First-principles data

Crystal & Space group & Case & Theory & Remark & Result & experiment \\
\hline
triclinic Zn2Ge2P2SbAs & P1 & +0.8% biaxial strain in the (001) plane & DFT-PBEsol & - & calculated VBM–CBM gap 0.36 eV & - \\
tetragonal InGe & P4/mmm & - & AM05 & - & formation energy 0.17 eV atom⁻¹ & - \\
trigonal Hg3Zn3S4Se2 & P3m1 & - & Stillinger-Weber (force field) & - & V/N 23.4 Å^3/atom & - \\
Heusler MnFe2Si & - & -1.6% biaxial strain in the (110) plane & WC & - & net magnetization 0.75 Bohr magnetons per atom & unstrained MnFe2Si (Fm-3m): saturation moment per atom = 0.55 μB (polycrystal, 3 K, vibrating sample magnetometry) \\
orthorhombic V6Mo3TiCr2 & Immm & - & DFT-PBEsol & - & electronic density of states near the Fermi level (within about 0.4 eV) 1.146 states/eV per atom; Voigt–Reuss–Hill shear modulus 50.37 GPa; E_Hill 140.4 GPa; max. Γ phonon freq. (computed cell) 311.0 cm⁻¹; ΔE_mix vs. Fm-3m V2MoCr and Fm-3m V2MoTi 6.063 meV/atom; VRH Poisson's ratio 0.393 & - \\
cubic LiHfPdAl & F-43m & - & DFT-PBEsol & without LO-TO splitting & highest-frequency Γ mode without LO–TO splitting 418 cm⁻¹ & - \\
LaAlWO6 & P312 & - & DFT (LDA) & - & calculated VBM–CBM gap 3.05 eV & - \\
tetragonal ZnCdSi2As4 & I-4 & - & DD-PBE0 & - & calculated smallest valence-to-conduction band gap at the same k-point 1.337 eV & - \\
rhombohedral Cs4BeSb2 & R-3m & on the lattice of Cs4BeAs2 & DFT-PBEsol & without LO-TO splitting & highest-frequency Γ mode without LO–TO splitting 784 cm⁻¹ & - \\
hexagonal VSe & P6_3/mmc & +2% uniaxial strain along [0001], other dimensions held & DFT-r2SCAN & not the ground state; without LO-TO splitting & highest-frequency Γ mode without LO–TO splitting 243 cm⁻¹ & - \\
rhombohedral ZnIn2SiO6 & R3 & - & rVV10 & doubtful: it includes the strain energy of another functional's geometry & formation energy -1.92 eV atom⁻¹ & - \\
monoclinic Cu2AlS3 & Cm & - & DFT-HSE06 & - & calculated VBM–CBM gap 0.00 eV & - \\
orthorhombic CsH2I & Pmmn & +1.6% biaxial strain in the (001) plane & MS2 & - & calculated smallest valence-to-conduction band gap at the same k-point 4.881 eV & - \\
hexagonal PdO2 & P6_3mc & +0.5% biaxial strain in the (0001) plane & r²SCAN+D3(BJ) & - & frequency of the lowest Γ-point optical mode (negative values denote imaginary frequencies) 43.00 cm⁻¹; orientation-averaged phonon thermal conductivity at 300 K 197.2 W/m-K; κ_L perpendicular to c at 300 K 293.7 W/m-K; c-axis lattice thermal conductivity at 300 K 4.327 W/m-K; isotropic average of the lattice thermal conductivity tensor at 300 K in the absence of isotopic disorder 241.5 W/m-K & - \\
monoclinic Mg2V2I3Br5 & Cm & - & rVV10 & not the ground state & VRH Poisson's ratio 0.288 & - \\
tetragonal BeZnSn2As4 & I-4 & - & DFT-PBEsol & - & bulk modulus B_0 64 GPa & - \\